First-principles data

Task: estimate the PBE result for orthorhombic ZrSi3O8 [Cmmm] (remark: doubtful: it includes the strain energy of another functional's geometry).
Answer: formation energy -2.6 eV/atom

Q: What does WC give for Te substituting for Cl (12-fold site) in orthorhombic BaCl2 [Pnma] (12.5% Te)?
A: The theoretical widest gap near the Fermi level is 3.083 eV and the theoretical gap between filled and empty levels is 0.000 eV.

Task: estimate the HSE06@PBE result for a 2D slab of orthorhombic WMoSe4 [Pmmn] (1 layer).
Answer: electron affinity 3.3 eV

Q: What does MACE-MPA-0 (machine-learned potential) give for the point defect Mg_Ga in rhombohedral ScGaN2 [R-3m] (1 in 7)?
A: The substitution energy is -1.8 eV.

Task: estimate the PBE+D3(BJ) result for the point defect Bi_S (next to 3 Mo) in hexagonal NbMoS4 [P-6m2] (6.25% Bi).
Answer: density of states within about 0.4 eV of the Fermi level 0.477 states/eV per atom

Task: estimate the rev-vdW-DF2 result for a (001)-oriented surface of orthorhombic ZrPtSi [Pnma] (15.1 Å film).
Answer: work function 4.2 eV

Task: estimate the HSE06 result for a (100)-oriented surface of tetragonal ThOSe [P4/nmm] (8.0 Å film).
Answer: theoretical smallest direct gap 2.661 eV
Experimentally, bulk ThOSe (P4/nmm) has a band gap of 1.65 eV (single crystal, single-crystal optical absorption).

Task: estimate the PBE result for monoclinic SiO2 [Cc].
Answer: lattice constant a 5.104 Å, lattice constant b 8.773 Å, lattice constant c 8.411 Å, density 2.120 g/cm³, mean distance to the nearest neighbour 1.620 Å and β of the conventional cell 91.42 °
In experiments on it, a = 18.54, b = 4.99, c = 23.83 Å (X-ray diffraction, on the paper's own axes) and the density is 2.27 g/cm³ (low tridymite (monoclinic), 293 K).

Task: estimate the PBE result for a (100)-oriented surface of monoclinic AlCu [C2/m] (4.3 Å film).
Answer: mean distance to the nearest neighbour 2.625 Å, distance between the film's outermost nuclei 2.189 Å and shortest distance between two atoms 2.625 Å

Q: What does HSE06 give for a sheet of MoSeTe [Pnma] (1 layer)?
A: The ionization energy is 5.4 eV.

Task: estimate the MACE-MPA-0+D3(BJ) (machine-learned potential) result for wurtzite ZnO [P63mc].
Answer: volume 12 Å³/atom
In the lab, ZnO (P63mc) shows a volume of 11.90 Å³/atom (293 K, diffraction).

Task: estimate the r2SCAN result for a (010)-oriented surface of monoclinic PtNiGeSi [P21/m] (5.3 Å film) (remark: doubtful: the cell's symmetry or starting geometry may have kept it from a lower structure).
Answer: mean distance to the nearest neighbour 2.308 Å, distance between the film's outermost nuclei 3.689 Å and shortest distance between two atoms 2.222 Å

Task: estimate the PBE result for a (11-20)-oriented surface of WZ AlAs (6.0 Å film).
Answer: electron affinity 4.3 eV
Measurements on AlAs (zincblende, F-43m) find an electron affinity of 3.5 eV (298 K).

Q: What does HSE06@PBE give for a (100)-oriented surface of β-GaAlO3 [C2/m] (17.9 Å film)?
A: The theoretical smallest direct gap is 4.898 eV.
In the lab, GaAlO3 (alloy, R-3c) shows a band gap of 6.45 eV (film, XPS energy-loss onset).

Q: What does WC give for rhombohedral IrCo [R-3m] (remark: not the ground state)?
A: The net magnetic moment is 0.8 μB/atom.

Task: estimate the PBEsol result for a (100)-oriented surface of tetragonal SrCaTi2O6 [I-42m] (5.4 Å film).
Answer: mean distance to the nearest neighbour 1.942 Å, distance between the film's outermost nuclei 4.525 Å and shortest distance between two atoms 1.764 Å

Task: estimate the HSE06 result for the point defect Hg_Cd⁰ (next to 3 S and 1 Se) in trigonal Cd2HgS2Se [P3m1] (24-atom cell).
Answer: theoretical widest gap near the Fermi level 0.970 eV and theoretical gap between filled and empty levels 0.970 eV

Task: estimate the MACE-MPA-0 (machine-learned potential) result for the point defect Mg_Zn⁰ (site 2 of 5) in monoclinic Mg3Zn5O8 [Pm] (32-atom cell, from the pure elements).
Answer: formation energy -2.4 eV

Q: What does HSE06@PBE give for a (11-20)-oriented surface of rhombohedral InAlSb2 [R3m] (9.0 Å film)?
A: The electron affinity is 3.7 eV.

Task: estimate the r2SCAN result for rhombohedral Zn3GeO4 [R3m].
Answer: theoretical smallest direct gap 1.187 eV

Q: What does r²SCAN+rVV10 give for a sheet of SnSb2S2Te2 [R3m] (1 layer) (remark: doubtful)?
A: The electron affinity is 4.8 eV.

Task: estimate the revPBE+D3(BJ) result for a 2D slab of rhombohedral Bi2Te3 [R-3m] (2 layers).
Answer: hole mass (harmonic mean over directions) 0.268 m_e

Task: estimate the PET-OMat-S (machine-learned potential) result for Ti5VN6 [C2/m].
Answer: shear modulus (Hill average) 151.6 GPa, Young's modulus (Hill average) 383.4 GPa, Poisson's ratio (Hill average) 0.265, longitudinal speed of sound in a polycrystal 9.314 km/s, transverse speed of sound in a polycrystal 5.268 km/s and elastic Debye temperature 824.1 K

Q: What does r²SCAN+SOC give for a (11-20)-oriented surface of rhombohedral Au2CuSn3 [R-3c] (11.1 Å film) (remark: doubtful)?
A: The density of states within about 0.2 eV of the Fermi level is 0.451 states/eV per atom.